PBE+U run on FeSeO3F [No. 14] finished: volume per atom = 13 Å³/atom [observed: volume = 12.81 Å³/atom (293 K, diffraction)]
PET-OMAD-S+D3(BJ) (machine-learned potential) run on sinoite (Si2N2O), uniaxial strain ε = +1% along [001] finished: ΔE vs. the undeformed cell = 1.021 meV per atom, uniaxial stress (tension positive) = 2.799 GPa